* CuAl2-type AgIn2, (001) plane strained biaxially by -3%: PET-MAD-S 1.6 (machine-learned potential) average volume per atom 22.0 Å³ per atom [measured: unstrained AgIn2 (I4/mcm): volume 22.17 Å³/atom (diffraction)]
* Hg3ZnS4 (space group R3m): vdW-DF3-opt2 average volume per atom 24.5 Å³ per atom
* Na2LaScSeS3 (space group Pm): AM05 average volume per atom 23.4 Å³ per atom
* LaAuGaAl2 (space group Imm2): mBEEF density of states N(E) averaged over approximately EF ± 0.2 eV 0.252 states/eV per atom
* PbMg3SeTe3 (space group Pmm2): SevenNet-l3i5 (machine-learned potential) average volume per atom 36.0 Å³ per atom
* CdLu2SiO6 (space group R-3): EV93 electron effective mass 0.41 m0
* NbRuNiAl (space group P4mm): MACE-MPA-0 (machine-learned potential) softest optical mode frequency at q = 0 (negative if unstable) 107.6 cm^-1
* SrYAl4 (space group I-4m2): HISS softest optical mode frequency at q = 0 (negative if unstable) 95.69 cm^-1